Simulation summary

A neutral vacancy on the H sublattice (site 1 of 2) in N$_{2}$H$_{3}$I$_{3}$ (P2$_{1}$/m) (32-atom cell, from the pure elements) was studied in PET-OMat-S+D3(BJ) (machine-learned potential), where its defect formation energy equals 2.00 eV.
Within HSEsol, an atomically thin sheet of Zr$_{2}$NbSe$_{6}$ (remark: doubtful) is found to have a density of states within about 0.4 eV of the Fermi level of 0.343 states/eV per atom.
Within MS-PBEl, O substituting for N in Ni3ZnN (Pm-3m) (1 in 8) is found to have a density of states within about 0.4 eV of the Fermi level of 0.668 states/eV per atom.
Within DFT-PBEsol, a (010)-oriented surface of GaAl$_{2}$AsSb$_{2}$ (Cm) (4.2 Å film) is found to have a surface energy of 0.54 J/m².
A neutral vacancy on the In sublattice in InGa$_{3}$S$_{4}$ (R3m) (32-atom cell) was studied in TASK (remark: doubtful: the moment doesn't fit the electron count, so bands are partly filled on this k-mesh), where its net spin moment of the cell equals 0.778 μB and its largest spin moment on one atom equals 0.165 μB.
A Cl-on-P substitution in Sc$_{2}$HfP$_{2}$ (P4/mbm) (1 in 16) was studied in hybrid DFT (HSE06), where its density of states within about 0.4 eV of the Fermi level equals 0.549 states/eV per atom.
Within r2SCAN+D3(BJ)-ATM, Si substituting for O (site 3 of 4) in YInO3 (P63cm) (1 in 18) is found to have a calculated widest gap near the Fermi level of 1.761 eV and a calculated gap between filled and empty levels of 0.016 eV. Experimentally, undoped YInO3 (P63cm) has a band gap of 3.8 eV (powder, diffuse reflectance edge).
Within DFT-PBEsol, a P-on-N substitution in CsBiN (C2/m) (1 in 8) is found to have a density of states within about 0.4 eV of the Fermi level of 0.525 states/eV per atom.